Calculations on LiScBiNbO6 (#6) with GGA-PBEsol yield a theoretical density of 5.614 g cm⁻³, an avg. NN distance rNN of 1.970 Å, a cell parameter a of 4.217 Å, a lattice parameter b of 3.925 Å, a c-axis lattice parameter of 8.040 Å and a cell angle beta (conventional cell) of 91.51 degrees.
With GGA-PBEsol, we obtain for In8Al3GaP12 (#1) a theoretical density of 4.228 g cm⁻³, an avg. NN distance rNN of 2.438 Å, a cell parameter a of 8.108 Å, a lattice parameter b of 8.114 Å, a c-axis lattice parameter of 10.72 Å and an average distance d_avg from Ga to the 4 nearest atoms of 2.390 Å.
Calculations on PdPtSi (#6) with GGA-PBEsol yield a theoretical density of 12.90 g cm⁻³, an avg. NN distance rNN of 2.436 Å, a cell parameter a of 6.374 Å, a lattice parameter b of 3.560 Å, a c-axis lattice parameter of 6.418 Å and a cell angle beta (conventional cell) of 119.0 degrees.
With GGA-PBE, we obtain for In2ScGaAl2N6 (#8) a theoretical density of 5.072 g cm⁻³, an avg. NN distance rNN of 1.980 Å, a cell parameter a of 12.27 Å, a lattice parameter b of 3.342 Å, a c-axis lattice parameter of 7.942 Å and a cell angle beta (conventional cell) of 104.1 degrees.
Calculations on GaAlSbAs (Pm) with GGA-PBEsol yield a theoretical density of 4.722 g cm⁻³, an avg. NN distance rNN of 2.526 Å, an average distance d_avg from Sb to the 4 nearest atoms of 2.623 Å and an average distance d_avg from As to the 4 nearest atoms of 2.498 Å.
Calculations on Nb4AsN3 (#5) with r²SCAN yield a theoretical density of 8.008 g cm⁻³, an avg. NN distance rNN of 2.275 Å, a cell parameter a of 4.303 Å, a lattice parameter b of 10.91 Å, a c-axis lattice parameter of 4.320 Å and a cell angle beta (conventional cell) of 92.31 degrees.
With r²SCAN, we obtain for Ta3Nb3AsP5 (#8) a theoretical density of 9.033 g cm⁻³, an avg. NN distance rNN of 2.538 Å, a cell parameter a of 11.95 Å, a lattice parameter b of 3.338 Å, a c-axis lattice parameter of 10.09 Å and a cell angle beta (conventional cell) of 106.3 degrees.
Calculations on monoclinic BiVO4 (C2/c) with GGA-PBE yield a theoretical density of 7.041 g cm⁻³, an avg. NN distance rNN of 1.910 Å, a cell parameter a of 11.70 Å, a lattice parameter b of 4.842 Å, a c-axis lattice parameter of 5.479 Å and a cell angle beta (conventional cell) of 100.1 degrees. Measurements on BiVO4 (C2/c) find a density of 6.95 g/cm³ (clinobisvanite) and a = 5.194, b = 5.09, c = 11.697 Å (monoclinic clinobisvanite, I2/b setting, on the paper's own axes).
With GGA-PBEsol, we obtain for Mg2Sn5GeO8 (Pm) a theoretical density of 5.881 g cm⁻³, an avg. NN distance rNN of 2.072 Å, a cell parameter a of 4.346 Å, a lattice parameter b of 3.962 Å, a c-axis lattice parameter of 13.96 Å and a cell angle beta (conventional cell) of 98.20 degrees.
Calculations on Ga6P3SbAs2 (#6) with r²SCAN yield a theoretical density of 4.843 g cm⁻³, an avg. NN distance rNN of 2.399 Å, a cell parameter a of 6.908 Å, a lattice parameter b of 3.984 Å, a c-axis lattice parameter of 9.753 Å and a cell angle beta (conventional cell) of 90.01 degrees.
Calculations on Zn4CdS3Se2 (#8) with GGA-PBE yield a theoretical density of 4.625 g cm⁻³, an avg. NN distance rNN of 2.401 Å, a cell parameter a of 13.26 Å, a lattice parameter b of 3.989 Å, a c-axis lattice parameter of 9.765 Å and a cell angle beta (conventional cell) of 119.2 degrees.
With GGA-PBE, we obtain for MnNiTi2O6 (#146) (remark: not the ground state) a theoretical density of 4.780 g cm⁻³, an avg. NN distance rNN of 1.911 Å, a cell parameter a of 5.124 Å, a c-axis lattice parameter of 14.00 Å, an average distance d_avg from Mn to the 6 nearest atoms of 2.165 Å and an average distance d_avg from Ni to the 6 nearest atoms of 2.083 Å.
With r²SCAN+D3(BJ), we obtain for Nb2W2S5Te2Se (Pm) a theoretical density of 6.875 g cm⁻³, an avg. NN distance rNN of 2.492 Å, a cell parameter a of 5.770 Å, a lattice parameter b of 3.300 Å, a c-axis lattice parameter of 13.30 Å and a cell angle beta (conventional cell) of 90.98 degrees.
Calculations on Al2AsP (#8) with GGA-PBEsol yield a theoretical density of 3.066 g cm⁻³, an avg. NN distance rNN of 2.393 Å, a cell parameter a of 14.60 Å, a lattice parameter b of 3.937 Å, a c-axis lattice parameter of 6.810 Å and a cell angle beta (conventional cell) of 117.8 degrees.
Calculations on Ga6As2PSb3 (P31m) with r²SCAN yield a theoretical density of 5.274 g cm⁻³, an avg. NN distance rNN of 2.473 Å, a cell parameter a of 7.162 Å, a c-axis lattice parameter of 6.836 Å, an average distance d_avg from As to the 4 nearest atoms of 2.517 Å and an average distance d_avg from P to the 4 nearest atoms of 2.424 Å.
Calculations on Li3Mg5 (#229) with GGA-PBEsol yield a theoretical density of 1.434 g cm⁻³, an avg. NN distance rNN of 2.991 Å, a cell parameter a of 6.908 Å, an average distance d_avg from Li to the 8 nearest atoms of 2.991 Å and an average distance d_avg from Mg to the 8 nearest atoms of 2.991 Å.
With GGA-PBEsol, we obtain for In2Sc3AlN6 (#8) a theoretical density of 4.819 g cm⁻³, an avg. NN distance rNN of 2.035 Å, a cell parameter a of 11.88 Å, a lattice parameter b of 3.503 Å, a c-axis lattice parameter of 7.969 Å and a cell angle beta (conventional cell) of 98.67 degrees.
With GGA-PBE, we obtain for CsSrI2Cl (#6) a theoretical density of 3.500 g cm⁻³, an avg. NN distance rNN of 3.196 Å, a cell parameter a of 6.555 Å, a lattice parameter b of 5.625 Å, a c-axis lattice parameter of 6.561 Å and a cell angle beta (conventional cell) of 90.61 degrees.
With GGA-PBE, we obtain for In2AlGaO6 (R3) a theoretical density of 6.226 g cm⁻³, an avg. NN distance rNN of 1.996 Å, a cell parameter a of 5.290 Å, a c-axis lattice parameter of 13.94 Å, an average distance d_avg from Al to the 6 nearest atoms of 1.966 Å and an average distance d_avg from Ga to the 6 nearest atoms of 2.063 Å.
Calculations on Au2AgPd5In2 (#6) with GGA-PBEsol yield a theoretical density of 12.75 g cm⁻³, an avg. NN distance rNN of 2.740 Å, a cell parameter a of 5.089 Å, a lattice parameter b of 2.970 Å, a c-axis lattice parameter of 11.01 Å and a cell angle beta (conventional cell) of 98.50 degrees.
Calculations on NaLiC2 (Imm2) with r²SCAN yield a theoretical density of 1.482 g cm⁻³, an avg. NN distance rNN of 1.822 Å, an average distance d_avg from Li to the 7 nearest atoms of 2.596 Å and an average distance d_avg from Na to the 7 nearest atoms of 2.562 Å.
With GGA-PBEsol, we obtain for AlIn (#123) a theoretical density of 5.556 g cm⁻³, an average distance d_avg from In to the 12 nearest atoms of 3.111 Å and an average distance d_avg from Al to the 12 nearest atoms of 3.111 Å.
Calculations on AlInN2 (#123) with GGA-PBEsol yield a theoretical density of 6.597 g cm⁻³, an avg. NN distance rNN of 2.202 Å, an average distance d_avg from Al to the 6 nearest atoms of 2.203 Å and an average distance d_avg from In to the 6 nearest atoms of 2.203 Å.
With GGA-PBE, we obtain for MgZnGeO4 (#74) a theoretical density of 5.072 g cm⁻³, an avg. NN distance rNN of 1.892 Å, a cell parameter a of 5.908 Å, a lattice parameter b of 5.974 Å, a c-axis lattice parameter of 8.397 Å and an average distance d_avg from Ge to the 4 nearest atoms of 1.807 Å.